## β-PbO (space group Pbcm)
vdW-DF-C09 results
remark: doubtful: it includes the strain energy of another functional's geometry
E$_{form}$: -1.2 eV atom⁻¹
experiment: formation enthalpy -217.3 kJ/mol (at 298 K)